## TiMo3CN3 (P3m1), +3.38% shear strain between [1-100] and [0001]
PBEsol results
average DOS within approximately ±0.2 eV of the Fermi level: 0.311 states/eV per atom
E(ε) − E(0): 8.729 meV atom⁻¹
shear stress: 8.350 GPa

## ordered Ca0.5Sr0.5SnO3 (P4/mmm, no. 123), at p = 12 GPa
LDA results
V/N: 12.1 Å3/atom

## AgAlO2 (Pna21), -2.4% biaxial strain in the (010) plane
WC results
V/N: 12.4 Å3/atom
observed: unstrained AgAlO2 (Pna21): volume 12.73 Å³/atom (diffraction)

## LaBiRu2O6 (R32), at 7.5 GPa
PBEsol results
calculated band gap Eg: 0.00 eV

## ZrSi5N8 (I-4, no. 82)
PET-OMat-S+D3(BJ) (machine-learned potential) results
lowest optical-branch frequency at the BZ center (negative for an imaginary mode): 52.96 cm⁻¹

## cubic antiperovskite Ca3PbO
HSE06 results
calculated lowest direct bandgap: 0.442 eV

## ordered InGa0.5Al0.5O3 (Cm, no. 8), -3.6% (100) biaxial strain, out-of-plane dimension fixed
HSE06@PBE results
calculated band gap Eg: 3.63 eV

## Cr3NaN (P-4m2, no. 115)
r2SCAN results
average DOS within approximately ±0.4 eV of the Fermi level: 0.407 states/eV per atom
maximum local spin moment: 2.969 μ_B

## hafnium nitride (P-6m2, no. 187)
WC results
elastic tensor component C13: 93.73 GPa
elastic tensor component C33: 676.0 GPa
elastic tensor component C44: 96.29 GPa

## 4H-zinc sulfide, P63mc (form 2) before relaxation
PET-MAD-S 1.6 (machine-learned potential) results
V/N: 19.6 Å3/atom
observed: volume 19.81 Å³/atom (4-layer polytype, diffraction)

## ordered WS1.5Se0.5 (Pmm2, no. 25), +2% uniaxial deformation along [001], cell otherwise fixed
PBE+D3(BJ) results
lowest optical-branch frequency at the BZ center (negative for an imaginary mode): 26.48 cm⁻¹

## MoFeCo3Cu3 (P-4m2, no. 115)
MACE-MPA-0 (machine-learned potential) results
heat of formation: 0.16 eV per atom

## lanthanum yttrium oxide (P3m1, no. 156), under uniaxial strain of -0.75% in the [1-100] direction
PBE0 results
remark: doubtful: the k-points may have missed a band edge, or a crossing of bands
calculated band gap Eg: 6.32 eV

## ordered HfS1.5Se0.5 (Imm2, no. 44)
PBEsol results
V/N: 22.8 Å3/atom

## TaSi3C4 (P3m1, no. 156), under uniaxial strain of -0.8% in the [11-20] direction
PBE results
average DOS within approximately ±0.4 eV of the Fermi level: 0.152 states/eV per atom

## SrSiCO (P3m1, no. 156)
r2SCAN results
average DOS within approximately ±0.2 eV of the Fermi level: 0.906 states/eV per atom
average electron speed at the Fermi level: 1.529 10⁵ m/s